Computed values

Q: What does GGA-PBEsol give for SrPtSbAs (P-1)?
A: The mass density is 8.297 g/cc, the nearest-neighbor distance averaged over all atoms is 2.735 Å, the lattice parameter a is 6.623 Å, the b-axis lattice constant is 6.685 Å and the c-axis length is 8.970 Å.

Q: What does r2SCAN meta-GGA give for Pb<sub>2</sub>SiO<sub>4</sub> (Pnma)?
A: The V/N is 15.4 A^3/atom.
In the lab, Pb2SiO4 (C2) shows a volume of 16.01 Å³/atom (diffraction).

Q: What does LAK give for scandium lutetium gallium oxide (Sc<sub>6</sub>LuGaO) (F-43m) (in the Y<sub>6</sub>LuGaO lattice)?
A: The density of states N(E) averaged over approximately E<sub>F</sub> ± 0.2 eV is 0.758 states/eV per atom.

Task: estimate the DD-r2SCANH result for C<sub>18</sub>H<sub>10</sub>Cl<sub>2</sub>P<sub>2</sub> (P2<sub>1</sub>/c).
Answer: computed bandgap energy 4.48 eV